Simulation summary

According to HSE06 hybrid DFT, LiAg3Pb4Te4F4 (I-42m) has a mean atomic volume of 22.6 A^3/atom.
At the PET-MAD-S 1.6 (machine-learned potential) level, CsF6LaSn (P321) shows a mean atomic volume of 17.5 A^3/atom.
At the SevenNet-0 (machine-learned potential) level, BaBi2Mn2 (I4/mmm) (remark: not the ground state) shows a mean atomic volume of 28.8 A^3/atom.
At the PET-OMat-S (machine-learned potential) level, Cd4SSeTe2 (Cm) shows a mean atomic volume of 32.0 A^3/atom.
At the DFT (PBEsol) level, NiZrGeAs (P4/nmm) shows a mean atomic volume of 15.7 A^3/atom.
At the r2SCAN meta-GGA level, LaY4P5 (Immm) shows a mean atomic volume of 24.0 A^3/atom.
At the r²SCAN+D3(BJ) level, W3SeS5 (Cm) shows a mean atomic volume of 18.4 A^3/atom.
At the DFT (PBEsol) level, C6In3Tl5 (Pm) shows a mean atomic volume of 18.1 A^3/atom.
At the r2SCAN meta-GGA level, PdRhY2 (I4/mmm) shows a mean atomic volume of 20.6 A^3/atom.
According to MACE-MPA-0 (machine-learned potential), AlBi2Se4 (Pbam) has a mean atomic volume of 27.0 A^3/atom.
According to PET-OMat-S (machine-learned potential), ε1-copper germanide (Pmmn) has a mean atomic volume of 12.7 A^3/atom.
At the MACE-MPA-0 (machine-learned potential) level, Ni2ZnPb4 (C2/m) shows a mean atomic volume of 22.9 A^3/atom.
At the PET-MAD-S 1.6 (machine-learned potential) level, BeHg4Te5 (Cm) shows a mean atomic volume of 32.5 A^3/atom.
According to PET-OMAD-S (machine-learned potential), alpha-lead(II) chloride has a mean atomic volume of 26.1 A^3/atom. Experimentally, it has a volume of 25.91 Å³/atom (diffraction).
At the r²SCAN+D3(BJ)-ATM level, AcBLi2S4 (I-42m) shows a mean atomic volume of 18.7 A^3/atom.
According to DFT (PBEsol), AlB2-type vanadium diboride has a mean atomic volume of 7.7 A^3/atom. Experiment gives it a volume of 7.93 Å³/atom (295 K, diffraction).